Computed values

Crystal, Space group, System, lab value, Method, Remark, Volume [Å³/atom]
14H-SiC, P3m1, -1.6% uniaxial strain along [11-20], unstrained SiC (P3m1): volume = 10.35 Å³/atom (diffraction), PBEsol, -, 10.2
lanthanum tantalate (LaTaO4), P-4m2, -, LaTaO4 (Cmc21): volume = 13.72 Å³/atom (diffraction), PBE, -, 12.7
MnP-type PtGe, Pnma, -, volume = 16.14 Å³/atom (diffraction), PBEsol, -, 16.2
tetragonal lead titanate, P4mm, -, "volume = 12.62 Å³/atom (298 K, diffraction)", SCAN, doubtful: it relaxed to a cell whose proportions differ from the given one's by over 8%, 13.1
TiVO4, I-4m2, at 4 GPa, -, MACE-MPA-0 (machine-learned potential), -, 11.4
Sc2CaSnO6, R3, -, -, rigid-ion Morse (force field), -, 12.4
Pb2HfTiO6, Fm-3m, -, -, PBEsol, -, 13.0
WMoRu6, P-6m2, +2% biaxial strain in the (0001) plane, -, PBEsol, -, 14.2
Ga2AlN3, I-4m2, -, -, PBEsol, -, 11.1
ZrSnTe4, P-3m1, +0.5% biaxial strain in the (0001) plane, -, rVV10, -, 32.8
AlB3N4, Imm2, at 0.5 GPa, -, GFN1-xTB (tight binding), doubtful: it relaxed to a cell whose proportions differ from the given one's by over 8%, 11.0
vanadium monoxide (VO), R-3m, +1% uniaxial strain along [0001], unstrained VO (Fm-3m): volume = 8.57 Å³/atom (diffraction), PBE+U, -, 10.5